Pm₃₀MgN₃₀S (R3̄) by r2SCAN meta-GGA => atomic volume 16.7 Å³/atom
(101̄1) KAg₃GaTa₃O₁₂ surface (R3̄m) by r2SCAN meta-GGA (remark: perhaps lowered by a distortion) => surface energy σ 0.35 J/m²
Na₂NdPd₂ (P4/mbm) by r2SCAN meta-GGA => ρ 5.51 g cm⁻³, energy relative to competing phases 339 meV per atom, electronic DOS g(EF) 0.42 per eV per atom
Ca3GeO (Pnma), (001) surface by r2SCAN meta-GGA => valence band maximum below the vacuum level 1.94 eV
CsScTe2 (R-3m) by r2SCAN meta-GGA => atomic volume 36.3 Å³/atom
YSc₂PbN (P4/mmm) by r2SCAN meta-GGA => ρ 6.83 g cm⁻³, E_coh 5.10 eV/atom, electronic DOS g(EF) 0.689 per eV per atom
Bi₇Mg₅Te₁₆ (R3m) by r2SCAN+rVV10 => ρ 6.77 g cm⁻³, energy relative to competing phases 36 meV per atom, E_coh 2.89 eV/atom, electronic DOS g(EF) 0.31 per eV per atom
Ca4LaAsTe4 (I4/m), (001) surface by r2SCAN+rVV10 => valence band maximum below the vacuum level 4.62 eV
BiSbClF7 (P-1) by HSE06 hybrid DFT => computed minimum direct band gap 5.23 eV, computed electronic band gap Eg with SOC included 4.57 eV, ρ 4.52 g cm⁻³, energy relative to competing phases -8 meV per atom
brownmillerite barium indate by HSE06 hybrid DFT => total magnetic moment per atom 0.00 μB/atom
LaPO4 (P21/c) by r2SCAN meta-GGA => modulus of rigidity 53 GPa, Young modulus 139 GPa [experiment: shear modulus 52 GPa (monazite), Young's modulus 151 GPa (polycrystal)]
S₆O₁₇ (P1) by HSE06 hybrid DFT => computed Eg 5.18 eV
Cu₂HgSnTe₄ (I4̄2m) by HSEsol => total magnetic moment per atom 0.00 μB/atom
ZnInI₃ (Pmma) by r2SCAN+rVV10 => ρ 5.09 g cm⁻³, energy relative to competing phases 35 meV per atom, E_coh 2.31 eV/atom
Ta₃Zn₂N₂ (P6₃/mmc) by r2SCAN meta-GGA => atomic volume 13.1 Å³/atom
YCuO₂ (C2/m) by r2SCAN+U => modulus of rigidity 26 GPa, Young modulus 71 GPa
CrOCl (Pmmn), (001) surface by r2SCAN+U+rVV10 => surface energy σ 0.13 J/m²
chalcopyrite BeGeN₂ by HSE06 hybrid DFT => computed minimum direct band gap 4.52 eV [experiment: BeGeN2 (Pmc21): band gap 4.9 eV (powder, diffuse reflectance)]
BiGaS₃ (Cm) by r2SCAN+rVV10 => atomic volume 24.9 Å³/atom
(101̄1) Re₃Ir surface (P6₃/mmc) by r2SCAN meta-GGA => surface energy σ 3.65 J/m²
SnGe₄Si₃ (P6₃mc) by r2SCAN+rVV10 => B0 77 GPa
La₃Cu₅ (Pnma) by r2SCAN meta-GGA => total magnetic moment per atom 0.00 μB/atom
Mg3PtSi4P8 (P-4) by r2SCAN meta-GGA => ΔHf -0.44 eV/atom
MgCoGa2 (Pnma), (210) surface, no spin by r2SCAN meta-GGA => workfunction 4.15 eV
ThMg₃₄B₇₀ (P6/m) by r2SCAN meta-GGA => atomic volume 9.7 Å³/atom
NdSbSiO6 (P312) by r2SCAN meta-GGA => B0 173 GPa
Ga₃₆AsN₃₅ (P3m1) by r2SCAN meta-GGA => modulus of rigidity 110 GPa, Young modulus 277 GPa
Ba₃SrTi₄O₁₂ (I4mm) by r2SCAN meta-GGA => ΔHf -3.41 eV/atom
(0001) Ti₁₃Se₁₀S₁₆ surface (P3̄m1) by r2SCAN+rVV10 => workfunction 6.28 eV
Ge₂TeI₂ (R3̄m), hydrogen interstitial (Hᵢ) by r2SCAN+rVV10, against HSE06's band edges => EC − ED 1.24 eV, acceptor level above the VBM 0.40 eV, min(ET − EV, EC − ET) for the deepest defect level 0.40 eV, defect formation energy of interstitial hydrogen in the +1 charge state for EF at the top of the valence band 1.29 eV
AgC₂O₂ (P2₁/c) by G0W0 with spin-orbit coupling => computed Eg 3.16 eV
Nd₂Ge₃O₉ (P1̄) by r2SCAN meta-GGA (remark: 4f moments left out) => total magnetic moment per atom 0.00 μB/atom